Formula	Space group	Case	lab value	Theory	Remark	Result
AlSb	Cmcm	-	AlSb (F-43m): volume = 28.86 Å³/atom (diffraction)	SG4	-	volume 22.4 Å³/atom
Mg2AgGaSeO3	Cm	-	-	DFT-LDA	-	hole mass (harmonic mean over directions) 1.903 m_e
CsRb3P2Br10	Pmm2	at 1.5 GPa	-	r²SCAN+D3(BJ)	doubtful	mean electron mass 0.54 m_e
PuRh2Si2	I4/mmm	biaxially strained by +1% in the (100) plane	-	TASK	not the ground state	density of states within about 0.2 eV of the Fermi level 0.917 states/eV per atom; spin polarisation near the Fermi level 63.08 %; largest spin moment on one atom 5.344 μB